DFT results

According to DFT-PBEsol, Co8SiGe3 (P-6m2) (at 2.5 GPa) has a volume of 10.8 Å³/atom.
At the LAK level, MoAg intermetallic (Cmmm, No. 65) (+1% strain applied along the [001] axis) shows a volume of 17.5 Å³/atom.
At the SevenNet-l3i5 (machine-learned potential) level, Cd6 S3 Se2 Te1 (P3m1, No. 156) shows a volume of 29.0 Å³/atom.
In the lab, BP (F-43m) shows a volume of 11.68 Å³/atom (diffraction). According to DFT-PBE, zinc-blende boron monophosphide has a volume of 11.8 Å³/atom.
In experiments on ZrC (Fm-3m), the volume is 12.98 Å³/atom (298 K, diffraction). At the SCAN level, rock-salt ZrC (Fm-3m) shows a volume of 13.0 Å³/atom.
At the DFT (r2SCAN) level, ordered NbMoGe₀.₅Si₃.₅ (P4mm, No. 99) shows a volume of 14.2 Å³/atom.
At the DFT (r2SCAN) level, Ga4As3Bi (Pmm2) shows a volume of 24.8 Å³/atom.
According to SCAN, Eu1 N2 Si1 (P3m1, No. 156) has a volume of 13.5 Å³/atom.
At the PET-OMat-S (machine-learned potential) level, WCrO₄ (tungsten chromium oxide) (P-42₁m, No. 113) (biaxially strained by +1.5% in the (110) plane) (remark: doubtful: it relaxed to a cell whose proportions differ from the given one's by over 8%) shows a volume of 11.6 Å³/atom.
At the SevenNet-0 (machine-learned potential) level, PdAuSn₈ intermetallic (C222, No. 21) shows a volume of 25.6 Å³/atom.
Measurements on AlN (P63mc) find a volume of 10.43 Å³/atom (diffraction). At the PET-MAD-S 1.6 (machine-learned potential) level, zinc-blende aluminium nitride shows a volume of 10.4 Å³/atom.
According to DFT (r2SCAN), HfSiC2 (Pm) has a volume of 12.3 Å³/atom.
At the PET-MAD-S 1.6 (machine-learned potential) level, Ge2 Mo1 Nb1 Si6 W2 (Pm, No. 6) (biaxially strained by -2% in the (001) plane) shows a volume of 13.6 Å³/atom.
At the SevenNet-l3i5 (machine-learned potential) level, Ti₂CuAl intermetallic (Pmmm, No. 47) shows a volume of 15.1 Å³/atom.
According to DFT-PBEsol, cadmium metastannate (C2/m, No. 12) has a volume of 13.7 Å³/atom.
At the DFT-PBE level, ordered Hf₀.₇₅Zr₀.₂₅O₂ (Pmm2, No. 25) (biaxially strained by +1.2% in the (100) plane) shows a volume of 11.5 Å³/atom.
Measurements on Pb2BiVO6 (Pc) at ambient pressure find a volume of 16.36 Å³/atom (diffraction). According to DFT-PBEsol, Pb₂BiVO₆ (lead bismuth vanadium oxide) (P4/mmm, No. 123) (under an applied pressure of 12 GPa) (remark: not the ground state) has a volume of 12.9 Å³/atom.
At the MACE-MPA-0+D3(BJ) (machine-learned potential) level, ordered In₀.₇₅Ga₀.₂₅Te₀.₂₅Se₀.₇₅ (P3m1, No. 156) shows a volume of 30.0 Å³/atom.
As measured, unstrained NaMgAs (P4/nmm) has a volume of 23.26 Å³/atom (diffraction). According to revPBE, NaMgAs (sodium magnesium arsenide) (P4/nmm, No. 129) (+1.5% strain applied along the [001] axis) has a volume of 24.6 Å³/atom.
According to PBE+D3(BJ), NbMo2ReS8 (P3m1) has a volume of 17.5 Å³/atom.
According to DFT-PBE, ordered Ta₀.₅Nb₀.₅P (P3m1, No. 156) has a volume of 19.7 Å³/atom.
According to DFT-PBEsol, SnSiO4 (Pmmm) (at 10 GPa) has a volume of 9.7 Å³/atom.
At the DFT (LDA) level, C1 Si1 Ta2 (Pmmn, No. 59) (under an applied pressure of 3 GPa) shows a volume of 13.5 Å³/atom.
Experiment gives GeO2 (P42/mnm) a volume of 9.20 Å³/atom (diffraction). According to DFT (r2SCAN), ideal β-cristobalite GeO2 (Fd-3m) has a volume of 20.8 Å³/atom.